Task: estimate the r2SCAN meta-GGA result for Th3P4-type Th3Sb4.
Answer: volume per atom 30 A^3/atom
As measured, Th3Sb4 (I-43d) has a volume of 29.51 Å³/atom (diffraction).

Task: estimate the r²SCAN+U result for Tm9Cr3Sb4O28 in P2, no. 3.
Answer: volume per atom 12 A^3/atom